Computed values

Calculations on SrMgCuGa in R3m with rVV10 (remark: doubtful) yield a mean Fermi velocity of 4.816 10⁵ m/s.

With DFT-PBEsol, we obtain for SrPtO3 in Cmcm an elastic Debye temperature of 412.3 K.

When Na2ZrCl6 (P-3m1) is measured, the formation enthalpy is -1835 kJ/mol (298 K). Calculations on Na2ZrCl6 in I4/m with DFT-r2SCAN yield a formation energy of -2.08 eV/atom.

With DFT-r2SCAN, we obtain for AlAu in P-3m1 (2 + 2 superlattice) a resistivity times mean free path, ρλ (along c) of 15.85 10⁻¹⁶ Ω m².

Calculations on KInS2 in R3m with DFT-r2SCAN (remark: without LO-TO splitting) yield a highest zone-center phonon of 290 cm-1.

Calculations on ScY2P in R-3m with TPSS yield a density of states within about 0.2 eV of the Fermi level of 1.492 states/eV per atom and a mean Fermi velocity of 1.810 10⁵ m/s.

Calculations on WC-type tantalum(III) nitride (+0.75% biaxial strain in the (10-10) plane) with PET-MAD-S 1.6 (machine-learned potential) yield a lowest optical phonon at the zone centre (negative if imaginary) of 474.4 cm⁻¹.

Calculations on ZnHg3Se4 in P-43m with DFT (LDA) yield an energy of mixing from ZnSe and HgSe in the F-43m structure of 10.83 meV/atom.

Calculations on IrRhCdPb in F-43m with DFT-HSE06 yield a lowest optical phonon at the zone centre (negative if imaginary) of 107.7 cm⁻¹.

With DFT-HSE06, we obtain for Sr4SiGeO8 in F222 an electron effective mass of 0.42 m_e.

With DFT-r2SCAN, we obtain for Na3Ag2AuF6 in C2/m (+1.6% biaxial strain in the (001) plane) a volume of 15.3 Å³/atom.

Calculations on CdZn3S2Te2 in R3m with DFT-r2SCAN yield a formation energy of -0.65 eV/atom.

With DFT-r2SCAN, we obtain for Hg2Zn3SSe4 in R3m (+1.2% biaxial strain in the (11-20) plane) a lowest optical phonon at the zone centre (negative if imaginary) of 17.42 cm⁻¹.

Calculations on InGaAl2Sb4 in Cm with PET-OMat-S (machine-learned potential) yield a formation energy of -0.13 eV/atom.

Calculations on InGaAlSb3 in Cm with B1WC yield a calculated smallest direct gap of 0.945 eV.

As measured, unstrained ZnO (P63mc) has a volume of 11.90 Å³/atom (293 K, diffraction). Calculations on B1 zinc monoxide (+1% uniaxial strain along [001]) with r2SCAN50 yield a volume of 9.4 Å³/atom.

With DFT-r2SCAN, we obtain for TaNb3Au2 in Amm2 (on the lattice of TaMo3Au2) a lowest optical phonon at the zone centre (negative if imaginary) of 53.74 cm⁻¹.

With HISS+SOC, we obtain for Hf3RuGa2 in P4/mmm a density of states within about 0.2 eV of the Fermi level of 0.490 states/eV per atom.

Calculations on TiTaV2Ge2 in P4mm with DFT-r2SCAN yield a lattice constant a of 3.573 Å, a lattice constant c of 7.069 Å, a density of 8.756 g/cm³ and a mean distance to the nearest neighbour of 2.575 Å.

With DFT-r2SCAN, we obtain for In2TeS5 in P1 (remark: doubtful: two programs disagree under PBEsol) a lattice constant a of 6.741 Å.

In the lab, CdAl2Se4 (I-4) shows a volume of 25.20 Å³/atom (diffraction). Calculations on CdAl2Se4 in Cccm with BLYP yield a volume of 27.5 Å³/atom.

With DFT-PBEsol, we obtain for FeCo2NiN in P4/mmm a magnetic moment of 1.16 μB/atom.

With DFT-PBEsol, we obtain for La4Al3Ga in Cm a density of 5.291 g/cm³, a mean distance to the nearest neighbour of 2.911 Å, a lattice constant a of 8.983 Å, a lattice constant b of 8.512 Å, a lattice constant c of 6.215 Å and a β of the conventional cell of 111.1 °.

Calculations on YTiRh2 in P4/mmm with PBEsol+SOC yield a density of states within about 0.2 eV of the Fermi level of 0.865 states/eV per atom.